First-principles data

lead chloroiodide (No. 216) was studied in r2SCAN+rVV10, where its average volume per atom equals 34 A^3/atom.
Within r²SCAN, NbRhAs (Pnma) is found to have an average volume per atom of 15 A^3/atom.
In experiments on Cs2TiGe3O9 (P63/m), the volume is 15.46 Å³/atom (diffraction). Within r2SCANh, Cs2TiGe3O9 (No. 176) is found to have an average volume per atom of 16 A^3/atom.
Within r²SCAN, CaAl3GeS5 (No. 164) is found to have an average volume per atom of 23 A^3/atom.
Within r²SCAN, Sr2PO3F3 (P-1) is found to have an average volume per atom of 14 A^3/atom.
Within r2SCAN+rVV10, TiO(OH)2·H2O (Cm) is found to have an average volume per atom of 10 A^3/atom.
Within r²SCAN, CsCr3As3 (No. 11) is found to have an average volume per atom of 25 A^3/atom.
Y3Pt2Sn3 (No. 63) was studied in r²SCAN, where its average volume per atom equals 23 A^3/atom.
Within r2SCAN+rVV10, CsMn2CuSb2 (No. 107) is found to have an average volume per atom of 26 A^3/atom.
Within r²SCAN, Ti2O (I41/amd) is found to have an average volume per atom of 12 A^3/atom.
When CoFeO(PO4) (Pnma) is measured, the volume is 10.90 Å³/atom (diffraction). Within r2SCAN+rVV10, CoFeO(PO4) (No. 15) is found to have an average volume per atom of 11 A^3/atom.
Li3Tm2Ir (P4/mmm) was studied in PBE, where its average volume per atom equals 22 A^3/atom.